According to PBEsol, tetragonal SiS2 (I-42d) (-1.6% biaxial strain in the (110) plane) has an atomic volume of 21 Å³/atom. Measurements on unstrained SiS2 (I-42d) find a volume of 21.34 Å³/atom (diffraction). At the LDA level, LiGaSSe (I2₁2₁2₁, #24) shows an atomic volume of 21 Å³/atom. At the HISS level, ordered Ba₀.₅Sr₀.₅Mg₂InGa (Amm2, #38) shows an atomic volume of 27 Å³/atom. At the WC level, BaLa₂Cd intermetallic (P4mm, #99) shows an atomic volume of 35 Å³/atom. At the SevenNet-0 (machine-learned potential) level, InSbO₃ (R3m, #160) (external pressure of 1.5 GPa) shows an atomic volume of 16 Å³/atom. At the LDA level, Hf3C2N (I4/mmm) shows an atomic volume of 12 Å³/atom. According to MACE-MPA-0 (machine-learned potential), ordered In₀.₇₅Ga₀.₂₅As₀.₇₅Sb₀.₂₅ (R3m, #160) has an atomic volume of 30 Å³/atom. At the HSE06+D3(BJ) level, ordered TaSnS₃.₅Se₀.₅ (P3m1, #156) (-1.5% uniaxial strain parallel to [11-20]) shows an atomic volume of 20 Å³/atom. At the PBEsol level, zirconium molybdenum indium carbide (Zr₃MoIn₂C₂) (P3m1, #156) shows an atomic volume of 17 Å³/atom. According to r2SCAN+D3(BJ)-ATM+SOC, ordered In₀.₄Al₀.₄Ga₀.₂Sb₀.₈As₀.₂ (Imm2, #44) has an atomic volume of 30 Å³/atom. At the optPBE-vdW level, LaTi₂CoIr intermetallic (Cmcm, #63) shows an atomic volume of 19 Å³/atom. According to HSE06+D3(BJ), ordered PtTe₀.₅S₀.₅Se (C2/m, #12) (remark: doubtful: it relaxed to a cell whose proportions differ from the given one's by over 8%) has an atomic volume of 20 Å³/atom. According to PBEsol+D3, ordered In₀.₅Al₀.₅P₀.₅Sb₀.₅ (Pmm2, #25) has an atomic volume of 26 Å³/atom. At the LDA level, ordered Hg₀.₂₅Cd₀.₇₅Se₀.₅Te₀.₅ (Cmm2, #35) shows an atomic volume of 30 Å³/atom. At the SCAN+rVV10 level, LiGeNO (Pmmn) (remark: doubtful: the cell isn't fully relaxed) shows an atomic volume of 9 Å³/atom. According to r2SCAN+SOC, Ta₅VCN₅ (P3m1, #156) has an atomic volume of 11 Å³/atom.